At the r2SCAN meta-GGA level, a TiPdZnAl(1 1 0) slab [No. 216] (8.7 Å film) shows a density of states within about 0.2 eV of the Fermi level of 0.415 states/eV per atom.
At the HSE12 level, a free-standing 2D crystal of Ti₂Pt₃Se₁₀ [No. 12] (1 layer) shows an ionization energy of 5.7 eV.
According to DFT (PBEsol), the (110) surface of TaCu2Zn3 [P4/mmm] (4.0 Å film) has a surface energy of 1.7 J/m2.
At the DD-r²SCANH level, a Ti dopant on a Sc site (4-fold site) in CaMgSc₄O₈ [No. 160] (1 in 16) shows a net spin moment of the cell of 1 μB and a largest spin moment on one atom of 0.878 μB.
At the HSE06 hybrid DFT level, S substituting for P (site 3 of 8) in InGa7P8 [R3m] (1 in 24) shows a computed widest gap near the Fermi level of 1.656 eV and a computed gap between filled and empty levels of 0.000 eV.
According to r²SCAN+D3(BJ), an In dopant on a Ti site in ordered Hf₀.₅Ti₀.₅SSe [No. 10] (1 in 4) has a lattice constant a of 5.930 Å, a lattice constant b of 3.635 Å, a lattice constant c of 6.241 Å, a mean distance from the doped site to its 6 nearest neighbours of 2.664 Å and a change in volume per atom of 1.578 %.
At the OFR2 level, a neutral Ga-on-Y antisite in Y3GaO [Pm-3m] (40-atom cell, from the pure elements) (remark: doubtful: it includes the strain energy of another functional's geometry) shows a formation energy of 1.3 eV.
At the DFT-LDA level, a Co dopant on a Ta site in TaTe₄ [No. 15] (1 in 6) (remark: doubtful: it includes the strain energy of another functional's geometry) shows a substitution energy of 2.5 eV.
At the DFT (PBEsol) level, a neutral Cu vacancy in CuCrO₂ [No. 63] (32-atom cell, from the pure elements) shows a formation energy of 0.7 eV.
According to HSE06 hybrid DFT, a neutral Sr vacancy (site 2 of 4) in Sr₆IrRh [No. 38] (24-atom cell, from the pure elements) (remark: doubtful: it includes the strain energy of another functional's geometry) has a formation energy of 2.0 eV.
At the DFT (PBEsol) level, a Lu dopant on an Y site (next to 2 Ir and 4 Te) in Y₄IrTe₃ [No. 65] (1 in 16) shows a substitution energy of 0.3 eV.
At the HSE06 hybrid DFT level, a neutral La vacancy (next to 8 Ge and 8 Pd) in La₂Pd₄Ge₃As [No. 99] (30-atom cell) shows a density of states within about 0.4 eV of the Fermi level of 0.426 states/eV per atom.
At the HSE06 hybrid DFT level, a Pb dopant on an In site in Mg₃In [No. 194] (1 in 12) (remark: doubtful) shows a substitution energy of 0.1 eV.
According to TASK, a neutral Y vacancy in YAgHfS₄ [No. 74] (28-atom cell) (remark: doubtful: the moment doesn't fit the electron count, so bands are partly filled on this k-mesh) has a net spin moment of the cell of 1.993 μB and a largest spin moment on one atom of 0.185 μB.
According to r2SCAN meta-GGA, the (100) surface of K2MnI5 [I4mm] (4.2 Å film) has a surface energy of 0.1 J/m2.
At the DFT (PBEsol) level, Pt₃Ag₅ [No. 65] shows a volume of 16 Å³/atom.
At the HSE06 hybrid DFT level, an In₆Sn(11-20) slab [No. 148] (14.0 Å film) shows a work function of 3.9 eV.
According to HSE06 hybrid DFT, Fe substituting for Al in Nb4AlC3 [P63/mmc] (25% Fe) has a density of states within about 0.4 eV of the Fermi level of 0.272 states/eV per atom, a spin polarisation near the Fermi level of 2.10 %, a net spin moment of the cell of 2.813 μB and a largest spin moment on one atom of 3.234 μB.
At the LDA (VWN) level, Sc₄BiTe₃ [No. 65] shows a density of states within about 0.4 eV of the Fermi level of 0.741 states/eV per atom.
According to DFT (PBEsol), a Ga dopant on an In site (site 1 of 2) in ordered In₀.₇₅Al₀.₂₅As [No. 38] (1 in 12) has a substitution energy of -0.2 eV.
At the r2SCAN meta-GGA level, YTi₂Co₃ [No. 123] shows a density of states within about 0.2 eV of the Fermi level of 0.767 states/eV per atom.
At the optB88-vdW level, a Mn dopant on a Cr site in FrCrN₂ [No. 227] (1 in 8) shows a density of states within about 0.4 eV of the Fermi level of 0.426 states/eV per atom.
At the HSE06 hybrid DFT level, α-TeO₂ [No. 92] shows a computed widest gap near the Fermi level of 4.153 eV and a computed gap between filled and empty levels of 4.153 eV. Experiment gives TeO2 (P41212) a band gap of 3.58 eV (powder, 295 K, diffuse reflectance).
According to r2SCAN meta-GGA, neutral antisite Mg on the Ir sublattice (6-fold site) in hexagonal Laves phase MgIr₂ (36-atom cell) has a density of states within about 0.4 eV of the Fermi level of 0.665 states/eV per atom.
According to r²SCAN+rVV10, a P dopant on a S site (next to 2 Sn and 1 Ti) in TiSn₃S₈ [No. 166] (1 in 16) has a net spin moment of the cell of 1 μB and a largest spin moment on one atom of 0.331 μB.
According to vdW-DF-cx, an In dopant on a Si site (6-fold site) in BaSi₄O₉ [No. 188] (1 in 8) has a substitution energy of 5.9 eV.
At the HSE06 hybrid DFT level, a MnO₂(0 0 1) slab [No. 227] (8.0 Å film) (remark: not the ground state) shows an electron affinity of 4.8 eV. In experiments on MnO2 (β, P42/mnm), the electron affinity is 5.29 eV (pyrolytic, high vacuum after heat treatment).
According to DFT (PBEsol), a Cl dopant on a Se site in α-CuInSe₂ (1 in 16) has a computed gap between filled and empty levels of 0.000 eV.
According to r²SCAN+SOC, the (001) surface of InBr2 [Pnna] (5.2 Å film) has an ionization energy of 6.8 eV.
At the r²SCAN+SOC level, a Pd dopant on a Pt site in Pt₂Sn [No. 139] (1 in 16) shows a density of states within about 0.4 eV of the Fermi level of 0.350 states/eV per atom.
At the DFT-LDA level, a neutral Hf vacancy (next to 2 S and 4 Se) in a sheet of HfSSe (36-atom cell) shows an ionization energy of 6.1 eV.
According to HSEsol, a CrNi₅Zn₄(1 1 0) slab [No. 123] (7.3 Å film) (remark: doubtful) has a density of states within about 0.2 eV of the Fermi level of 0.283 states/eV per atom.